Computed values

compound  symmetry  system  method  remark  theoretical band gap [eV]  observed
trigonal Mo3CrS4Se4  P3m1, No. 156  under uniaxial strain of -1.6% in the [11-20] direction  r²SCAN+rVV10  doubtful: the gap is so narrow that the bands may be crossed or inverted  0.04  -
trigonal InGaAlSb3  P3m1, No. 156  -  RPBE  -  0.00  -
tetragonal GaSc4N5  I4/m, No. 87  -  HSE06  -  1.61  -
rhombohedral Ba2SnTiO6  R-3m, No. 166  in the Pb2SnTiO6 lattice  HSEsol  -  4.43  -
orthorhombic Cs2PbO3  Cmc21, No. 36  -  PBEsol  -  1.58  -
Mg3Al2N4  C2/c  -1.5% uniaxial strain along [001]  PBE0  -  4.68  -
orthorhombic SiO2  C2221, No. 20  biaxially strained by -1% in the (001) plane  HSE06@PBE  -  7.55  unstrained SiO2 (phase not stated): band gap 9.0 eV (indirect)
Pb2LaNbO6  Pmm2  -  HSE06@PBE  -  2.90  -
cubic HgF2  -  -  GW (G₀W₀@PBE)  -  2.65  -
trigonal CuGe2SnO5  P3m1, No. 156  biaxially strained by +1% in the (0001) plane  LDA  -  0.00  -
tetragonal RuMo2  I4/mmm, No. 139  -  PBE  -  0.00  -
trigonal Pt2Se3Te  P-3m1, No. 164  biaxially strained by +2% in the (0001) plane  r²SCAN+D3(BJ)  -  0.00  -
tetragonal WMoO6  P4mm, No. 99  +2% biaxial strain in (001), no Poisson relaxation  HSE06@PBE  -  1.77  -
monoclinic MgCdZnO3  P21, No. 4  biaxially strained by -1.5% in the (001) plane  r2SCAN  -  1.41  -
rhombohedral Mo6SbS8  R-3, No. 148  biaxially strained by +4.5% in the (0001) plane  LAK  -  0.00  -
tetragonal BaSrHf2O6  P4/mmm, No. 123  biaxially strained by -1% in the (001) plane  PBE  -  3.65  -
monoclinic Pb2Sn4SSe5  Cm, No. 8  under uniaxial strain of -1.5% in the [001] direction  PW91  doubtful: the gap is so narrow that the bands may be crossed or inverted  0.06  -
Cu6InSn  P4/mmm  +1% biaxial strain in the (001) plane  PBE+D3(BJ)  -  0.00  -
monoclinic VSnTe4  P2/m, No. 10  -  vdW-DF-cx  not the ground state  0.00  -
monoclinic In3AlP4  Cm, No. 8  under uniaxial strain of -0.8% in the [001] direction  WC  -  1.00  In3AlP4 (alloy, P63mc): band gap 2.05 eV (nanostructure, 300 K, cathodoluminescence)
rhombohedral ZnZrI6  R3, No. 146  +1.5% [11-20]/[1-100] shear strain  HSE06@PBE  -  2.43  -
rhombohedral Mg2CaHgO4  R3m, No. 160  -  HSE06  -  2.46  -
tetragonal MnFeO2  I41/amd, No. 141  -  PBE  -  0.00  -
MgGeN2  P3m1  -2.25% biaxial strain in the (0001) plane  LDA  -  0.60  MgGeN2 (Pna21): band gap 4.28 eV (film, optical transmittance)